Calculated properties

| formula | symmetry | case | theory | remark | result | lab value |
|---|---|---|---|---|---|---|
| Ni₂TiSi₃ | I4/mmm, #139 | - | GGA-PBEsol | - | density of states within about 0.4 eV of the Fermi level 0.450 states/eV per atom | - |
| Ni₆PtCoSi₈ | Pm, #6 | -3% biaxial strain in (001), no Poisson relaxation | GGA-PBEsol | - | density of states within about 0.4 eV of the Fermi level 0.255 states/eV per atom; energy relative to the unstrained cell 31.03 meV/atom; mean in-plane stress, positive in tension -14.35 GPa | - |
| NiAuAgIn | I-4m2 | at 6 GPa | SCAN | - | density of states within about 0.4 eV of the Fermi level 0.409 states/eV per atom | - |
| Nb₂Zr₃Se₁₀ | C2/m, #12 | - | TASK | - | density of states within about 0.4 eV of the Fermi level 0.304 states/eV per atom | - |
| Zr₂Al₄C₅ | R3̄m, #166 | - | DFT-LDA | - | density of states within about 0.4 eV of the Fermi level 0.174 states/eV per atom | - |
| In₃ZnCo₈Mn₄ | Pm3̄m, #221 | +1% equibiaxial strain in (110) | HISS | - | density of states within about 0.4 eV of the Fermi level 0.248 states/eV per atom; spin polarisation near the Fermi level -15.17 %; largest spin moment on one atom 4.106 μB | - |
| Pt₁₈Fe₄CrV | I4/mmm, #139 | -2.4% equibiaxial strain in (001) | r²SCAN | not the ground state | density of states within about 0.4 eV of the Fermi level 0.777 states/eV per atom; spin polarisation near the Fermi level -2.55 %; largest spin moment on one atom 3.585 μB; energy relative to the unstrained cell 19.02 meV/atom; mean in-plane stress, positive in tension -9.108 GPa | - |
| Au₂U | Cmmm, #65 | - | GGA-PBEsol | - | density of states within about 0.4 eV of the Fermi level 1.579 states/eV per atom; largest spin moment on one atom 2.133 μB | Au2U (P6/mmm): ordered moment = 1 μB (for U, 2 K, magnetometry and neutron diffraction) |
| Fe2GaC | P-6m2 | -3% biaxial strain in the (10-10) plane | r²SCAN | - | density of states within about 0.4 eV of the Fermi level 0.475 states/eV per atom; largest spin moment on one atom 1.559 μB; energy relative to the unstrained cell 22.54 meV/atom; mean in-plane stress, positive in tension -11.78 GPa | - |
| AlGa₂N₂Sb | P6₃mc, #186 | - | MVS | doubtful | density of states within about 0.4 eV of the Fermi level 0.160 states/eV per atom | - |
| Pt₃Ge | I4/mcm, #140 | P = 9 GPa | MS-B86bl | doubtful: the average over energy may be far from the value at the Fermi level itself, and can even change the other way | density of states within about 0.4 eV of the Fermi level 0.344 states/eV per atom | - |
| Ta2V2CrRh | P-1 | - | r2SCAN+rVV10 | - | density of states within about 0.4 eV of the Fermi level 0.711 states/eV per atom; energy relative to the Amm2 order 27.15 meV/atom | - |
| In₄PtNi₃Sr₄ | Pm, #6 | - | optPBE-vdW | - | density of states within about 0.4 eV of the Fermi level 0.631 states/eV per atom | - |
| HgZn₂Co₃Zr₃ | Amm2, #38 | Amm2 ordering, 33% unlike pairs | r²SCAN | - | density of states within about 0.4 eV of the Fermi level 0.751 states/eV per atom; spin polarisation near the Fermi level -13.02 %; largest spin moment on one atom 0.880 μB | - |
| AlCo₄Fe₂Ge | P4/nmm, #129 | - | r²SCAN | - | density of states within about 0.4 eV of the Fermi level 0.215 states/eV per atom; spin polarisation near the Fermi level 60.07 %; largest spin moment on one atom 3.022 μB | - |
| PbAlAg₂La | I4mm, #107 | I4mm ordering, 50% unlike pairs | r²SCAN | - | density of states within about 0.4 eV of the Fermi level 0.394 states/eV per atom | - |
| VBaAs₂O₈ | C2/m, #12 | +1% biaxial strain in (001), no Poisson relaxation | GGA-PBEsol | - | density of states within about 0.4 eV of the Fermi level 0.222 states/eV per atom; spin polarisation near the Fermi level 95.95 %; largest spin moment on one atom 0.747 μB; energy relative to the unstrained cell 1.371 meV/atom; mean in-plane stress, positive in tension 1.729 GPa | - |
| Fe₃Ce₂LaGe₉ | Fmm2, #42 | +1.5% biaxial strain in (001), no Poisson relaxation | HSE | - | density of states within about 0.4 eV of the Fermi level 0.461 states/eV per atom | - |
| Cu₃SbS₄ | P4̄3m, #215 | ordered, space group P4̄3m | GGA-PBEsol | - | density of states within about 0.4 eV of the Fermi level 0.354 states/eV per atom | - |
| Pd3Mg7 | Im-3m | - | AM05 | doubtful | density of states within about 0.4 eV of the Fermi level 0.364 states/eV per atom | - |
| Al₂ScSiNO | R3̄m, #166 | - | r²SCAN | - | density of states within about 0.4 eV of the Fermi level 0.463 states/eV per atom | - |
| As3SeS2Cl3 | P1 | P1 order with 40% unlike pairs | rVV10 | - | density of states within about 0.4 eV of the Fermi level 0.299 states/eV per atom; energy relative to the R3 order 74.00 meV/atom | - |
| NiPt₁₂Re₃ | P4/mmm, #123 | - | HSE | - | density of states within about 0.4 eV of the Fermi level 0.563 states/eV per atom; spin polarisation near the Fermi level 23.79 %; largest spin moment on one atom 2.215 μB | - |
| HfScCu2Si2 | P21/m | +2.4% biaxial strain in the (100) plane | DFT-LDA | - | density of states within about 0.4 eV of the Fermi level 0.459 states/eV per atom | - |